{"formula": "matlockite (PbClF)", "sg": "P4/nmm", "xc": "r2SCAN", "enthalpy of formation [eV/atom]": -2.04, "experiment": "formation enthalpy = -1.847 eV/atom (298 K)"}
{"formula": "zinc blende GeSi", "xc": "r2SCAN+rVV10", "enthalpy of formation [eV/atom]": 0.01}
{"formula": "SrZrGeO5", "sg": "C2/c, monoclinic", "xc": "r2SCAN", "enthalpy of formation [eV/atom]": -2.99}
{"formula": "Ba6IrO2", "sg": "C2/c", "xc": "r2SCAN", "enthalpy of formation [eV/atom]": -1.29}
{"formula": "calciotantite (CaTa4O11)", "xc": "r2SCANh", "enthalpy of formation [eV/atom]": -3.23}
{"formula": "NiAs-type ScTe", "xc": "r2SCAN", "enthalpy of formation [eV/atom]": -1.34}
{"formula": "NiFeNbO4F2", "sg": "Pm", "xc": "r2SCAN+U", "enthalpy of formation [eV/atom]": -2.39}
{"formula": "Ba2Cu(PO4)2", "sg": "C2/m, monoclinic", "xc": "r2SCAN+U", "enthalpy of formation [eV/atom]": -2.77}
{"formula": "Ca2Pd4As3", "sg": "I-4m2", "xc": "r2SCAN", "enthalpy of formation [eV/atom]": -0.86}
{"formula": "Y4BiS2", "sg": "Cmcm, orthorhombic", "xc": "r2SCAN", "enthalpy of formation [eV/atom]": -1.63}
{"formula": "TbNi6Ge4", "sg": "P-6m2, hexagonal", "xc": "r2SCAN", "enthalpy of formation [eV/atom]": -0.47}
{"formula": "Tm5Ti3N8", "sg": "R-3m", "xc": "r2SCAN", "enthalpy of formation [eV/atom]": -1.96}
{"formula": "B1 YAs", "xc": "r2SCAN", "enthalpy of formation [eV/atom]": -1.82, "experiment": "formation enthalpy = -324 kJ/mol (298 K, thermochemical tables)"}
{"formula": "Nb3B3C", "sg": "Cmcm, orthorhombic", "xc": "r2SCAN+rVV10", "enthalpy of formation [eV/atom]": -0.80}
{"formula": "cubic Laves phase CaPd2", "xc": "r2SCAN", "enthalpy of formation [eV/atom]": -0.72}
{"formula": "AgZn2InSe4", "sg": "I-42m, tetragonal", "xc": "r2SCAN", "enthalpy of formation [eV/atom]": -0.68}